Simulation summary

Compound & Symmetry & System & experiment & Functional & Remark & Result \\
\hline
Pt₃SbSnZn₃ & #25 & - & - & DFT (PBEsol) & - & density of states within about 0.2 eV of the Fermi level 0.302 states/eV per atom \\
As₃B₂In₃P₂ & #160 & - & - & DFT-LDA & - & energy of formation 0.12 eV/atom \\
Ga5AlP6 & P3m1 & +1% biaxial strain in the (0001) plane, other dimensions held & - & DFT (PBE) & - & lowest optical phonon at the zone centre (negative if imaginary) 49.24 cm⁻¹ \\
AgLaO₃ & #221 & at 5 GPa & - & r2SCAN meta-GGA & - & lattice constant a 4.022 Å; density 7.523 g/cm³; mean distance to the nearest neighbour 2.178 Å; shortest distance from Ag to its first shell of neighbours 2.011 Å; longest distance from Ag to its first shell of neighbours 2.011 Å; change in volume -2.782 % \\
CsCl-type NiTi & - & at 9 GPa & NiTi (P21/m) at ambient pressure: volume 13.70 Å³/atom (diffraction) & DFT (PBEsol) & - & volume 12.5 Å³/atom \\
BInP₂ & #160 & - & - & SCAN & doubtful: it includes the strain energy of another functional's geometry & energy of formation 0.07 eV/atom \\
FeO₈Pb₄Ta & #65 & - & - & r2SCAN meta-GGA & - & largest spin moment on one atom 4.109 μB \\
IrPtSi₂ & #31 & ε_biax = -2% in the (001) plane & - & DFT-LDA & - & calculated band gap 0.00 eV \\
hexagonal BN & - & ε_biax = +1% in the (0001) plane & unstrained BN (hexagonal, AA' stacking, P63/mmc): highest zone-centre phonon 1367 cm⁻¹ (infrared spectroscopy) & GFN1-xTB (tight binding) & without LO-TO splitting & top optical phonon 1196 cm-1 \\
CNNbZr & #123 & - & - & r2SCAN meta-GGA & - & density of states at the Fermi level 0.340 states/eV per atom; mean Fermi velocity 8.162 10⁵ m/s \\
ScIn2GaO6 & R3 & - & - & r²SCAN+D3(BJ) & - & hole mass (harmonic mean over directions) 1.988 m_e; shear modulus (Hill average) 78.28 GPa; Young's modulus (Hill average) 206.9 GPa; elastic constant C11 329.5 GPa; elastic constant C12 166.8 GPa \\
Br₂CdHgI₂ & #115 & [110] axis strained uniaxially by +0.5% & - & PBE+D3(BJ) & - & energy relative to the unstrained cell 0.015 meV/atom; uniaxial stress, positive in tension 0.035 GPa \\
B₇CCrV & #6 & - & - & MACE-MPA-0 (machine-learned potential) & - & energy of formation -0.19 eV/atom \\
CuHf₂LaO₆ & #123 & lattice fixed to that of LaCuTi₂O₆ & - & revPBE & - & calculated smallest direct gap 1.383 eV \\
P₂PbSn & #187 & - & - & PET-MAD-S 1.6 (machine-learned potential) & - & volume 27.5 Å³/atom \\
CdNa₂O₄Si & #20 & - & - & r2SCAN meta-GGA & - & volume 14.1 Å³/atom \\
PbSn₉ & #5 & at 1 GPa & - & DFT (PBEsol) & - & density of states at the Fermi level 0.448 states/eV per atom \\
Cu & Fm-3m & - & volume 11.50 Å³/atom (diffraction) & DFT (PBEsol) & - & volume 11.3 Å³/atom \\
Pb3SnTi2O9 & P4/mmm & - & - & DFT (PBE) & - & energy of formation -1.95 eV/atom \\
ordered Mo₀.₅W₀.₅Te₂ & #164 & - & - & rev-vdW-DF2 & - & calculated smallest direct gap 0.914 eV \\
BiGeSbTe₄ & - & 2D sheet & - & r2SCAN meta-GGA & doubtful & ionization energy 5.32 eV \\
MoS₂Se₆W₃ & - & 2D sheet & - & HSE06@PBE & - & calculated band gap 2.09 eV \\
Fe2CoPtNi8 & Amm2 & -3.6% uniaxial strain along [001] & - & DFT (PBEsol) & - & lattice constant a 3.607 Å; lattice constant b 4.978 Å; lattice constant c 14.43 Å; density 10.71 g/cm³; mean distance to the nearest neighbour 2.367 Å; shortest distance from Pt to its first shell of neighbours 2.464 Å \\
CO₄Sn & #125 & - & - & DFT (PBE) & - & volume 8.8 Å³/atom \\